Calculated properties

1. Ga2TeSe in No. 156: vdW-DF computed minimum direct energy gap 0.284 eV [observed: GaTe0.5Se0.5 (alloy, monoclinic, C2/m): band gap = 1.8 eV (nanostructure, photoluminescence)]
2. MgBi2O4 in C2/m, on the lattice of CdBi2O4: HISS computed minimum direct energy gap 3.727 eV, harmonic mean of the directional hole effective masses 1.285 m0
3. Pb3Cl4Br2 in No. 164: HSE06 computed minimum direct energy gap 4.067 eV
4. SnGa2GeO7 in No. 8: HSE06 computed minimum direct energy gap 3.859 eV
5. Zn6S3Se2Te in No. 160: HSE06 computed minimum direct energy gap 1.269 eV
6. Bi2Sr3Se6 in No. 166: HSEsol computed minimum direct energy gap 1.249 eV
7. AsFI2 in No. 8: DD-RSH-CAM computed minimum direct energy gap 3.085 eV
8. Cu3NbSe4 in I-42m: HSE06 computed minimum direct energy gap 1.249 eV [observed: Cu3NbSe4 (P-43m): smallest direct gap = 2.45 eV (powder, optical absorption)]
9. C2H10BN in No. 14, under 3 GPa: HSE06+D3 computed minimum direct energy gap 7.930 eV
10. Hg2SiSe4 in No. 121, fixed Hg2SiS4 cell: SG4 computed minimum direct energy gap 0.821 eV
11. Ag2Rb2Cs2PAs in No. 6: HSE06 computed minimum direct energy gap 1.729 eV
12. Ba3GeS4 in No. 123: HSE06 computed minimum direct energy gap 1.929 eV, median optical excitation energy 5.133 eV
13. C7H9N in No. 15, under 6 GPa: B1WC computed minimum direct energy gap 4.653 eV
14. post-aragonite CaCO3: HSE06 computed minimum direct energy gap 6.409 eV
15. Hg4PbTe5 in No. 119: SCAN (remark: doubtful: the gap is so narrow that the bands may be crossed or inverted) computed minimum direct energy gap 0.028 eV
16. P2Se3 in No. 164, fixed As2Se3 cell: r2SCAN0 computed minimum direct energy gap 1.621 eV